First-principles data

| Compound | Space group | System | Method | Remark | Result | lab value |
|---|---|---|---|---|---|---|
| Fe5Co3Pt2 | P4/mmm | - | DFT-LDA | - | maximum spin magnetic moment on a single atom 2.582 μ_B | - |
| MgZn2O3 | P63mc | - | DFT (PBEsol) | - | average volume per atom 11.9 Å³ per atom | - |
| tetragonal TaRu | - | relaxed from Cmmm | TPSS | - | density of electronic states g(E) within roughly 0.2 eV on either side of the Fermi level 0.992 states/eV per atom; mean Fermi speed 4.960 10⁵ m/s | - |
| PtPdTeSe3 | Pc | (001) biaxial strain, ε = +1% | rev-vdW-DF2 | - | density of electronic states g(E) within roughly 0.4 eV on either side of the Fermi level 0.271 states/eV per atom; energy relative to the unstrained structure 1.451 meV atom⁻¹; average in-plane stress (tensile positive) 1.052 GPa | - |
| Ca2CuFeO4 | P4/mmm | - | DFT (PBEsol) | - | average volume per atom 11.6 Å³ per atom | - |
| TiVFe2 | P4/mmm | -1% biaxial strain in the (001) plane | DFT (PBEsol) | - | average volume per atom 11.8 Å³ per atom | - |
| fcc Ir | - | - | CHGNet 0.3.0 (machine-learned potential) | - | bulk modulus B 350 GPa | bulk modulus 355 GPa (fcc, 300 K) |
| CdZnSSe | P3m1 | at 4 GPa | MACE-MPA-0+D3(BJ) (machine-learned potential) | without LO-TO splitting | ω_max(Γ) 302 1/cm | - |
| GaScSi2O7 | C2 | - | r2SCAN meta-GGA | - | E_f -2.99 eV per atom | - |
| Co2HfSi2 | I4/mmm | (001) biaxial strain, ε = +1.6% | r2SCAN meta-GGA | - | density of electronic states g(E) within roughly 0.2 eV on either side of the Fermi level 0.512 states/eV per atom | - |
| SiO2 | I41/amd | - | PBEsol+D3 | - | total energy with respect to the P41212 structure -19.06 meV atom⁻¹ | - |
| GaTe | - | ultrathin sheet, +2% in-plane uniaxial strain perpendicular to the shortest lattice vector | DFT (PBEsol) | - | electron affinity χ 3.90 eV | - |
| β-GaSe | P63/mmc | +1.6% biaxial strain in the (0001) plane | PET-MAD-S 1.6+D3(BJ) (machine-learned potential) | without LO-TO splitting | ω_max(Γ) 298 1/cm | unstrained GaSe (hexagonal layered (beta), P63/mmc): highest zone-centre phonon 306.4 cm⁻¹ (single crystal, Raman scattering) |
| InAlAsN | Pmm2 | - | DFT (PBE) | - | lattice constant a 3.296 Å; unit cell dimension b 4.042 Å; unit cell dimension c 5.641 Å; calculated density 5.099 g/cm3; mean distance to the closest neighbouring atom 2.145 Å; shortest bond length from Al to its first coordination sphere 1.905 Å | - |
| WMoSe2Te2 | P-6m2 | (0001) biaxial strain, ε = +1% | DFT-LDA | - | electron effective mass 0.46 m₀ | - |
| ordered InP0.25As0.75 | R3m | - | PET-OMat-S (machine-learned potential) | - | single-crystal elastic constant C44 23.53 GPa; Poisson's ratio (Voigt–Reuss–Hill average) 0.272; Vickers hardness H_V from an empirical formula 4.084 GPa; polycrystalline longitudinal sound velocity 4.095 km/s; polycrystalline shear wave velocity 2.292 km/s; elastic Debye temperature θ_D 247.7 K | - |